Computed values

[DFT-PBEsol] KVOSe (Pmm2, orthorhombic): atomic volume = 22.2 Å³ per atom
[DFT-PBE] HfZrSi2O8 (C222, orthorhombic), ε_[100] = -0.5%, uniaxial: atomic volume = 11.6 Å³ per atom
[DFT-r2SCAN] GeSb2SeTe3 (Imm2, orthorhombic), external pressure of 2 GPa: atomic volume = 30.0 Å³ per atom
[GFN1-xTB (tight binding)] SnGe3 (P-4m2): atomic volume = 26.1 Å³ per atom
[DFT-r2SCAN] rutile NiF2 (P42/mnm): atomic volume = 11.0 Å³ per atom [experiment: volume = 11.11 Å³/atom (diffraction)]
[PET-OMat-S (machine-learned potential)] B7N2P3As2 (Imm2, orthorhombic): atomic volume = 10.6 Å³ per atom
[DFT (LDA)] GeSb2Te4 (I-4m2), at 2 GPa: atomic volume = 29.4 Å³ per atom
[rev-vdW-DF2] CdSn3O4 (P4mm): atomic volume = 18.0 Å³ per atom
[DFT-PBE] Ba2LaCu3O7 (Pmmm, orthorhombic), +1.5% equibiaxial strain in (001): atomic volume = 14.5 Å³ per atom
[SevenNet-l3i5 (machine-learned potential)] TlVO3 (Pbcm, orthorhombic): atomic volume = 18.3 Å³ per atom
[PET-OMAD-S (machine-learned potential)] MgO: atomic volume = 9.4 Å³ per atom [experiment: volume = 9.34 Å³/atom (diffraction)]
[Stillinger-Weber (force field)] 15R-ZnS (R3m, rhombohedral): atomic volume = 19.8 Å³ per atom [experiment: volume = 19.85 Å³/atom (15-layer polytype, diffraction)]